Calculations on the reaction Ta(N(CH3)2)2* → Ta(N(CH3)2)* + N(CH3)2* on Al-terminated Al3Ta(110) precovered with 17.2 Al per nm² (1.4 nm² cell) with harmonic transition-state theory on optB88-vdW//rev-vdW-DF2 (remark: the same calculation in rev-vdW-DF2 missed its lab check on clean surfaces' barriers; the surface itself rearranges; an adsorbed state may be short-lived; a lower path, on which other bonds change too, may exist) yield a log10 of the backward rate constant in s⁻¹ (300 °C, per site at unit coverages) of 3.7. Calculations on gaseous TaO(NH2) (name: amidooxotantalum) with binary-encounter-Bethe (BEB) theory on G0W0 levels//ωB97X-D3(BJ) (remark: not checked against measurements; spin-contaminated) yield an electron-impact ionization rate coefficient (Maxwellian electrons, kT = 2 eV) of 1e-15 m³/s, an electron-impact ionization rate coefficient (Maxwellian electrons, kT = 3 eV) of 5.2e-15 m³/s, an electron-impact ionization rate coefficient (Maxwellian electrons, kT = 5 eV) of 2.3e-14 m³/s and an electron-impact ionization rate coefficient (Maxwellian electrons, kT = 10 eV) of 8.8e-14 m³/s. With r2SCAN+rVV10, we obtain for Pca2₁ ZrO2 with 6.25% Pr on cation sites, compensated by vacancies on 1.56% of O sites (fully relaxed, one Zr30Pr2O63 SQS, lowest unconstrained polarization switching pathway found for 32 f.u.) (remark: 4f levels left out) a volume per cation site (at the transition state) of 34.56 Å³ and a calculated band gap (at the transition state) of 4.0 eV. Calculations on the reaction Co(Me-amd)2* → Co(CH3NC(CH2)NCH3)(Me-amd)* + H* on Si-terminated CoSi2(111) precovered with 16.1 Si per nm² (1.49 nm² cell, Me-amd: N,N'-dimethylacetamidinate) with r2SCAN+rVV10//rev-vdW-DF2 (remark: the same calculation in rev-vdW-DF2 missed its lab check on clean surfaces' barriers; the clean surface was searched harder than the layer; may be bound too weakly, as this method favours another spin) yield an energy of the transition state less that on the clean surface, both relative to the gas of 1.05 eV. Calculations on a recoiling O atom in HfO2 (hafnium oxide) (monoclinic baddeleyite lattice (a < b < c, β = 99°), single 27.1 eV recoil of an atom with 3-fold Hf coordination, simulation box of 192 atoms at 0 K, initial velocity roughly 3° from [100] and 34° from the vector to a bonded neighbor, along a line passing 1.1 Å from the O atom 2.8 Å in front) with r2SCAN molecular dynamics yield a distance of the struck atom from its site (at 313.71 fs) of 4.68 Å and a distance of the struck atom from its site (at 467.46 fs) of 4.60 Å. With HSE06 on r2SCAN geometries, we obtain for an O atom (bonded to 3 Ga at 1.89 Å) in amorphous InGaZnO_x (In/Ga/Zn molar ratio 1/4/1) (quenched, defect-free, sample ID 6) (remark: such values missed their lab check; a learned potential made the glass) a quadrupole coupling C_Q of ¹⁷O of 6.45 MHz. With r2SCAN + spin-orbit coupling, we obtain for C14 YOs2 in P63/mmc (remark: not checked against measurements; the phonons aren't converged; the lattice has imaginary phonons at 295 K in one or more functionals) an electron-phonon coupling constant λ of 1.25, a transport electron-phonon coupling constant λ_tr (along a) of 1.21, a transport electron-phonon coupling constant λ_tr (along c) of 1.21 and a logarithmic average phonon energy ω_log of 11.1 meV. Experiment gives it an electron–phonon coupling constant of 0.63 (hexagonal Laves C14, MgZn2-type, by McMillan's formula, heat capacity with McMillan inversion). Calculations on an ordered monolayer of the carboxylic acid C9H18O2 (R-COOH → RCOO* + H*, R = octyl, H* on a surface anion) on bare RuO2(110) surface (coverage 5.1 molecules nm⁻², 2 per surface cell) with r2SCAN+rVV10 on rev-vdW-DF2 geometries (remark: this kind of calculation missed its lab check; r2SCAN+rVV10's magnetism here may be an artefact; such changes were mostly too negative; not every molecule is bonded to the surface; protons moved, so the layer isn't quite the equation's product; without spin, though the layer may be magnetic) yield a change in work function on coating of -1.20 eV. With DD-PBE0 on HSE06 geometries, we obtain for N on O's site next to N on O's site in α-quartz GeO2 in P3121 (charge +1, spin 1/2, about C1 symmetry, nucleus: Ge with 3 O at 1.72 to 1.74 Å and 1 N at 1.95 Å, 1.95 Å from the atom with the most spin) a quadrupole coupling eQVzz/h of ⁷³Ge of -48.3 MHz and a net spin on the atom (in its Voronoi cell) of -0.001 electrons. Calculations on the band of the bend of CH bonded to two C and Ru (mixed with the C-C stretch of CH bonded to two C and Ru; the 4th highest in wavenumber of 5 such; 2 modes per cell) at the reacting site before the step O-Ru(C5H5)* + H2O + H2O → O-Ru(OH)* + CpH + H2O (earlier: RuCp2 binds at O-H and loses Cp as CpH) on α-cristobalite SiO2(101) with 4.9 single silanols per nm² (1.6 nm² cell) with r2SCAN+rVV10 yield a share of the named motion in the band of 52 %. Calculations on the reaction HCHO* → CH2* + O* on Ru(0001) precovered with 0.6 cymene per nm² (1.59 nm² cell, cymene: p-cymene) with r2SCAN+rVV10//rev-vdW-DF2 (remark: the same calculation in rev-vdW-DF2 missed its lab check on clean surfaces' barriers; the clean surface's cell may differ in width) yield an energy of the transition state less that on the clean surface, both relative to the gas of 0.06 eV. Calculations on a C atom (in C6H5CoO; bonded to H, 2 C and Co; one of 5 alike) of the adsorbed product of the step CoCp(CO)2 → Co(C5H5)(CO)* + CO* on bare TiN(100) (coverage 0.86 per nm²) with PBEsol ΔSCF on r2SCAN+rVV10 geometries (remark: its lab check passed, but had no case like this; the product may have lower forms) yield a core-level C 1s binding energy (from the Fermi level, calibrated to one measured line) of 284.65 eV. With HSE06 on r2SCAN geometries, we obtain for a Zn atom (bonded to 3 O at 1.86 to 1.93 Å) in amorphous gallium zinc oxide with an atomic Ga:Zn ratio of 1:2 (quenched, defect-free, sample ID 5) (remark: such values missed their lab check; a learned potential made the glass) a quadrupole coupling C_Q of ⁶⁷Zn of 57.1 MHz. Calculations on an interstitial O atom (O_i) in rhombohedral antimony telluride in R-3m with hybrid DFT (HSE06) (remark: an unsure finite-size correction; a lower state may be missing; spin-orbit coupling matters here, and is left out; this method missed its lab check) yield a transition level above valence band (0/-2) of 0.10 eV. Calculations on gaseous GaBr3(py) (name: tribromo(pyridine)gallium) with binary-encounter-Bethe (BEB) theory on G0W0 levels//ωB97X-D3(BJ) (remark: this method missed its lab check) yield a peak total electron-impact ionization cross section of 28.2 Å². Calculations on an O atom (of a hydroxyl; neighbours In at 2.12 Å (which has 5 O), Zn at 2.17 Å (4 O), In at 2.35 Å (6 O); H at 0.987 Å; 0.99 Å from the defect) at interstitial H (charge -1; as a hydroxyl; nearest metals In at 2.3 Å, Zn at 2.4 Å, In at 2.5 Å, In at 2.7 Å and In at 2.9 Å) in amorphous In-Ga-Zn oxide (In:Ga:Zn = 10:1:1) with DFT (r2SCAN) (remark: not checked against measurements; a learned potential made the glass; it may ionize in a larger cell; metals trap two of the electrons, and in HSE06 such forms are almost never as stable as charge +1; includes a lasting rearrangement of the glass; without the cell's charged background, about 0.2 eV higher per unit of positive charge; with the core hole its sign may differ) yield an initial-state O 1s binding-energy shift (relative to its element's mean in the defect-free film) of 0.87 eV and an initial-state O 1s binding-energy shift (relative to the same atom without the defect) of 1.12 eV. With DFT (r2SCAN), we obtain for an O atom (bonded to 3 In and 1 Zn; 3.96 Å from the defect) at interstitial H (charge +1; as a hydroxyl; nearest metals Ga at 2.3 Å, Zn at 2.5 Å, Ga at 2.7 Å, In at 2.7 Å and Ga at 3.0 Å) in amorphous InGaZnO_x (In/Ga/Zn molar ratio 3/2/1) (remark: not checked against measurements; a learned potential made the glass; without the cell's charged background, about 0.2 eV higher per unit of positive charge; with the core hole its sign may differ) an initial-state O 1s binding-energy shift (relative to its element's mean in the defect-free film) of -0.08 eV and an initial-state O 1s binding-energy shift (relative to the same atom without the defect) of 0.11 eV. With B3LYP-D4/C-PCM, we obtain for the second intermediate in the aqueous oxidation of the Si-H bond of SiH(GeH3)(OH)-H (a cluster model of SiGe) by peracetic acid (3 further explicit waters, etchant at 1 mol/L, multistep oxidation; at this point: adduct) a Si-H distance (bond to the leaving group) of 1.478 Å. With r2SCAN+rVV10 on rescaled rev-vdW-DF2 geometries, we obtain for near-surface diffusion of B deeper into Si/Ti-terminated TiSi(210) (axes b < c < a, 1.0 B atoms/nm², from its most stable site on the surface to that up to 2.15 Å deep) (remark: not checked against measurements; the saddle leads to a state with a displaced host atom; not the effective barrier, as the route passes a lower minimum that would trap the atom) an energy of the saddle point relative to the starting site (without zero-point energy) of 0.56 eV. Calculations on Ta at the Σ7 (321)[-111] symmetric tilt grain boundary in fcc Rh (substituting for Rh, 1.23 solute atoms per nm²) with LAK + Landauer transport (remark: the same calculation in r2SCAN missed its lab check on pure metals' clean boundaries; may not be converged) yield a specific resistance added to the clean boundary's of 0.031 fΩ m², a specific resistance of 0.526 fΩ m², a mean electron reflection probability of 55.0 % and a Landauer conductance per area of 1.047 ×10¹⁵ S/m². With LDA on r2SCAN+rVV10 geometries, we obtain for a shorted capacitor of wurtzite Al0.67Sc0.33N (0001) between Ti-ended TiN(111) electrodes (8 cation planes thick, ordered alloy with zigzag chains of the rarer cation, rock-salt TiN strained to fit the film, single domain, with In in place of all the outermost cations at its top interface) (remark: not checked against measurements; the electrode is strained by up to 5.6%; an interface reacted; such voltages were far off in lab checks, mostly with the wrong sign) a built-in voltage (top electron barrier minus bottom, at zero displacement field) of 0.36 V. Calculations on an ordered monolayer of the carboxylic acid C7H6O2 (R-COOH → RCOO* + H*, R = phenyl, H* on a surface anion) on bare rutile SnO2(110) (coverage 2.33 molecules nm⁻², 1 per surface cell) with optB88-vdW on rev-vdW-DF2 geometries (remark: not checked against measurements; sensitive to the slab's thickness) yield a reaction energy per molecule (from the uncoated surface and the gas, negative if favourable) of -2.86 eV. With DFT (r2SCAN), we obtain for Si substituting for Co at the coincidence interface of B20 CoSi(001) with TiN(001) (antisite substitution for Co at a distance of 1.9 Å from the interface plane, one antisite per 0.77 nm², 4:9 surface-cell coincidence, 0° rotation, strain on TiN -2.4% and -2.4%) (remark: not checked against measurements; an idealized interface, with no sites tried inside the TiN; r2SCAN probably overstates its magnetism; the host has moments that may be an artifact; the interface was relaxed in a higher electronic state) a segregation energy from a substitutional site in bulk CoSi (negative if bound) of -1.13 eV. Calculations on Al on Hf's site next to W on Hf's site in HfZrO4 in Pc (an ordered alloy, in its lowest form at each charge) with hybrid DFT (HSE06) (remark: not checked against measurements) yield a transition level above valence band (0/-1) of 3.87 eV, a pressure coefficient of the transition level's height above the valence band (0/-1) of 12 meV/GPa and a pressure coefficient of the transition level's depth below the conduction band (0/-1) of -1 meV/GPa.